First-principles data

NaYMgF6 (space group P3, #143), temperature: 300
functional: Boltzmann equation in PET-MAD, on a structure that the potential relaxed and DFT didn't
share of the lattice thermal conductivity that is tunnelling between modes at 300 K by the Boltzmann equation in a learned potential: 22.00 %
share of the heat-carrying phonons' scattering that is by four-phonon collisions at 300 K by the Boltzmann equation in a learned potential: 12.0 %
free path beyond which half of the heat is carried at 300 K by the Boltzmann equation in a learned potential: 7.6 nm
lattice thermal conductivity along a at 300 K by the Boltzmann equation in a learned potential: 2.44 W/(m K)
lattice thermal conductivity along b at 300 K by the Boltzmann equation in a learned potential: 2.44 W/(m K)
lattice thermal conductivity along c at 300 K by the Boltzmann equation in a learned potential: 2.46 W/(m K)

Li8(NO3)6(O2) (space group C2/c, #15)
functional: HSE06 hybrid DFT
calculated least direct gap: 3.33 eV

FeCrWO6 (space group P312, #149)
functional: r²SCANh
calculated band gap: 2.12 eV

Si7C9 (space group P3m1, #156)
functional: r²SCAN+rVV10 with the gap of HSE06, with independent particles
highest principal long-wave refractive index: 2.56
energy of the single oscillator that stands for its dispersion: 8.3 eV

CdBe4Te5 (space group I-4m2, #119)
functional: r²SCAN+rVV10
bulk modulus: 57 GPa

Zn3Be2S5 (space group Cm, #8)
functional: r2SCAN meta-GGA
density: 3.58 g/cm³
energy above competing phases: 26 meV/atom
cohesive energy: 3.73 eV/atom

(012)-oriented K2ZnSiS4 surface (space group Fddd, #70)
functional: r2SCAN meta-GGA
surface energy: 0.16 J/m²

ZnBe2S3 (space group Cmc21), temperature: 300
functional: r2SCAN meta-GGA
lattice thermal conductivity in its best direction at 300 K by the Boltzmann equation in r2SCAN: 26.89 W/(m K)
mean lattice thermal conductivity with one isotope of each element at 300 K by the Boltzmann equation in r2SCAN: 24.70 W/(m K)
share of the heat-carrying phonons' scattering that is by four-phonon collisions at 300 K by the Boltzmann equation in r2SCAN: 4.7 %
free path beyond which half of the heat is carried at 300 K by the Boltzmann equation in r2SCAN: 444.8 nm
lattice thermal conductivity along a at 300 K by the Boltzmann equation in r2SCAN: 21.68 W/(m K)
lattice thermal conductivity along b at 300 K by the Boltzmann equation in r2SCAN: 23.15 W/(m K)

Hf4B2N3 (space group P-3m1, #164)
functional: r2SCAN meta-GGA
bulk modulus: 271 GPa

SrCa2Hf2O7 (space group Cmc21, #36)
functional: HSE06 with spin-orbit coupling
band gap with spin-orbit coupling in HSE06: 5.96 eV
spin splitting at the valence edge in HSE06: 13 meV
spin splitting at the conduction edge in HSE06: 62 meV
Rashba coefficient of the conduction edge in HSE06: 0.43 eV Å
share of the conduction edge's spins on one axis in HSE06: 100 %
overall share of the conduction edge's spins on one axis in HSE06: 100 %

Mg4P6N12Te (space group R3m, #160)
functional: r2SCAN meta-GGA
volume: 13.1 Å³ per atom

MgBe3S4 (space group I-42m, #121)
functional: r2SCAN meta-GGA
formation energy: -1.27 eV per atom

CuBe4 (space group I4/m)
functional: r2SCAN meta-GGA
phonon-limited resistivity at 300 K along the best direction in r2SCAN: 6.88 μΩ cm
ratio of the highest to the lowest resistivity by direction in r2SCAN: 1.12
phonon-limited resistivity at 77 K by Ziman's formula in r2SCAN: 0.51 μΩ cm
rise of the phonon-limited resistivity with temperature at 300 K in r2SCAN: 0.479 % per K
Drude lifetime of the electrons at 300 K in r2SCAN: 11.9 fs
plasma energy in r2SCAN: 7.45 eV

Ca2TiTa2N5 (space group R3m, #160)
functional: r2SCAN meta-GGA
contrast of the reflectance between polarisations at 555 nm: 12 points

(109)-oriented Zr5Zn4 surface (space group I4/mmm, #139)
functional: r2SCAN meta-GGA
surface energy: 1.78 J/m²

(01-11)-oriented Y3CNS surface (space group P3m1, #156)
functional: r2SCAN meta-GGA
surface energy: 1.35 J/m²

hexagonal palladium monotelluride
functional: r²SCAN, at 300 K with vibrations
volume at 300 K with vibrations by r2SCAN: 22.04 Å³ per atom
measured: volume 21.17 Å³/atom (diffraction)

AlSi2C2N (space group R3m, #160)
functional: r2SCAN meta-GGA
density: 3.23 g/cm³
energy above competing phases: 35 meV/atom
cohesive energy: 6.20 eV/atom

SiO2 (silica) (space group Fdd2, #43)
functional: r2SCAN meta-GGA
density: 2.54 g/cm³
energy above competing phases: 11 meV/atom
measured: SiO2 (phase not stated): density 2.66 g/cm³ (specific gravity)

Tm15H4O15F11 (space group P3m1, #156)
functional: HSE06 hybrid DFT
remark: 4f levels left out
calculated band gap: 5.40 eV

NiCoO2 (space group P21/m), double counting: following, bands: r2scan, kelvin: 600
functional: r²SCAN+DMFT at 600 K
resistivity's change with a tenth of the assumed scattering rate: 58 %

ZrTaMn2Ni4Sb4 (space group I-4, #82)
functional: r2SCAN meta-GGA
density: 8.50 g/cm³
energy above competing phases: 37 meV/atom
cohesive energy: 4.50 eV/atom
states at Fermi level: 0.32 per eV per atom

NiWB2O7 (space group P1, #1)
functional: r²SCAN+U
formation energy: -2.18 eV per atom

Sc3InO6 (space group Ia-3, #206)
functional: r2SCAN meta-GGA
bulk modulus: 180 GPa